Simulation summary

[r2SCAN+U] CaF5Ti (C2/c) (remark: the magnetic order is undecided): maximum local magnetic moment = 0.70 μ_B, saturation magnetic polarisation Js = 0.11 T, FM stabilisation energy against the most favourable competing order = 0.0 meV per magnetic atom
[r²SCAN] H5IrK2 (Fmm2): magnetic moment per atom = 0.00 μB/atom
[r2SCAN+rVV10] Cl5GaK2 (C2/c): V/N = 26.6 Å3/atom
[r²SCAN] C4RhSc3 (Immm): V/N = 11.6 Å3/atom [measured: C4RhSc3 (C2/m): volume = 11.55 Å³/atom (diffraction)]